Calculated properties

tetragonal Mn$_{5}$In$_{2}$Al in I4/mmm was studied in DFT (PBEsol), where its elastic constant C44 equals 96.66 GPa, its Poisson's ratio (Hill average) equals 0.292, its longitudinal speed of sound in a polycrystal equals 5.407 km/s, its transverse speed of sound in a polycrystal equals 2.931 km/s and its elastic Debye temperature equals 405.9 K.

Within PET-OMat-S (machine-learned potential), C40 TaSi2 in P6422 is found to have an elastic constant C44 of 120.4 GPa, a Poisson's ratio (Hill average) of 0.212, a longitudinal speed of sound in a polycrystal of 6.276 km/s, a transverse speed of sound in a polycrystal of 3.795 km/s and an elastic Debye temperature of 509.8 K. In the lab, it shows a C44 of 143.7 GPa (resonant ultrasound spectroscopy), a Poisson's ratio of 0.19 (295 K, resonant ultrasound) and a Debye temperature of 552 K (from elastic constants, resonant ultrasound).

Within MACE-MPA-0 (machine-learned potential), Ti2Ni3Cu3 in R32 is found to have an elastic constant C44 of 63.65 GPa, a Poisson's ratio (Hill average) of 0.369, a longitudinal speed of sound in a polycrystal of 5.389 km/s, a transverse speed of sound in a polycrystal of 2.453 km/s and an elastic Debye temperature of 353.6 K.

Within DFT (PBEsol), MnFePt4Ga2 in P4/mmm is found to have an elastic constant C44 of 73.41 GPa, a Poisson's ratio (Hill average) of 0.351, a longitudinal speed of sound in a polycrystal of 4.492 km/s, a transverse speed of sound in a polycrystal of 2.152 km/s and an elastic Debye temperature of 298.2 K.

Within DFT (PBEsol), cubic TaB (tantalum monoboride) in Fm-3m is found to have an elastic constant C44 of 129.8 GPa, a Poisson's ratio (Hill average) of 0.235, a longitudinal speed of sound in a polycrystal of 6.104 km/s, a transverse speed of sound in a polycrystal of 3.592 km/s and an elastic Debye temperature of 519.4 K.

Within PET-OMat-S (machine-learned potential), tetragonal LaIrSiP in P4/nmm is found to have an elastic constant C44 of 44.67 GPa, a Poisson's ratio (Hill average) of 0.248, a longitudinal speed of sound in a polycrystal of 4.871 km/s, a transverse speed of sound in a polycrystal of 2.821 km/s and an elastic Debye temperature of 343.1 K.

Hf2Ir2Co2InPb in P-4m2 was studied in PET-OMat-S (machine-learned potential), where its elastic constant C44 equals 50.42 GPa, its Poisson's ratio (Hill average) equals 0.339, its longitudinal speed of sound in a polycrystal equals 3.794 km/s, its transverse speed of sound in a polycrystal equals 1.873 km/s and its elastic Debye temperature equals 241.9 K.

tetragonal Cu$_{3}$PSe$_{4}$ (copper selenophosphate) in I-42m was studied in PET-OMAD-S (machine-learned potential), where its elastic constant C44 equals 38.93 GPa, its Poisson's ratio (Hill average) equals 0.335, its longitudinal speed of sound in a polycrystal equals 4.450 km/s, its transverse speed of sound in a polycrystal equals 2.218 km/s and its elastic Debye temperature equals 273.1 K.

Within PET-OMat-S (machine-learned potential), trigonal GaGeP in P3m1 is found to have an elastic constant C44 of 42.39 GPa, a Poisson's ratio (Hill average) of 0.216, a Vickers hardness (empirical estimate) of 7.061 GPa, a longitudinal speed of sound in a polycrystal of 5.428 km/s, a transverse speed of sound in a polycrystal of 3.267 km/s and an elastic Debye temperature of 384.5 K.

rhombohedral Ca$_{4}$NiSe$_{5}$ in R-3m was studied in MACE-MPA-0 (machine-learned potential), where its elastic constant C44 equals 31.63 GPa, its Poisson's ratio (Hill average) equals 0.314, its longitudinal speed of sound in a polycrystal equals 4.332 km/s, its transverse speed of sound in a polycrystal equals 2.255 km/s and its elastic Debye temperature equals 259.8 K.

Within MACE-MPA-0 (machine-learned potential), trigonal Sn$_{2}$Si$_{5}$C in P3m1 is found to have an elastic constant C44 of 21.27 GPa, a Poisson's ratio (Hill average) of 0.374, a longitudinal speed of sound in a polycrystal of 4.794 km/s, a transverse speed of sound in a polycrystal of 2.149 km/s and an elastic Debye temperature of 262.2 K.

Within DFT (PBEsol), cubic ZrRuCoMg in F-43m is found to have an elastic constant C44 of 71.11 GPa, a Poisson's ratio (Hill average) of 0.303, a longitudinal speed of sound in a polycrystal of 5.692 km/s, a transverse speed of sound in a polycrystal of 3.027 km/s and an elastic Debye temperature of 408.5 K.

Al7PSb6 in I-4m2 was studied in PET-MAD-S 1.6+D3(BJ) (machine-learned potential), where its elastic constant C44 equals 40.29 GPa, its Poisson's ratio (Hill average) equals 0.269, its Vickers hardness (empirical estimate) equals 4.565 GPa, its longitudinal speed of sound in a polycrystal equals 4.848 km/s, its transverse speed of sound in a polycrystal equals 2.724 km/s and its elastic Debye temperature equals 298.4 K.

Within DFT (PBEsol), trigonal Cs$_{2}$PtTeO$_{6}$ in P-3m1 is found to have an elastic constant C44 of 2.26 GPa and a Poisson's ratio (Hill average) of 0.330.

tetragonal TiMo$_{4}$Ge$_{3}$ in I4/mmm was studied in PET-OMat-S (machine-learned potential), where its elastic constant C44 equals 75.16 GPa, its Poisson's ratio (Hill average) equals 0.358, its longitudinal speed of sound in a polycrystal equals 5.340 km/s, its transverse speed of sound in a polycrystal equals 2.510 km/s and its elastic Debye temperature equals 338.4 K.

tetragonal Ir$_{2}$Co$_{3}$ in I4/mmm was studied in PET-OMat-S (machine-learned potential), where its elastic constant C44 equals 177.6 GPa, its Poisson's ratio (Hill average) equals 0.247, its longitudinal speed of sound in a polycrystal equals 5.196 km/s, its transverse speed of sound in a polycrystal equals 3.010 km/s and its elastic Debye temperature equals 429.1 K.